Calculated properties

Calculations on tetragonal Fe2Co2N in P4/mmm, No. 123 with vdW-DF-C09 yield a theoretical bandgap of 0.00 eV.

Calculations on Ga3PAs2 in Cc with TASK yield a theoretical bandgap of 2.13 eV.

Calculations on tetragonal Zr2N2O in I4/mmm, No. 139 (under 4.5 GPa) with WC yield a theoretical bandgap of 1.58 eV.

Experimentally, GaAl2N3 (alloy, P63mc) has a band gap of 4.87 eV (film, optical transmittance and reflectance). Calculations on GaAl2N3 in Cm (Cm order with 44% unlike pairs) with HSE06@PBE yield a theoretical bandgap of 4.48 eV.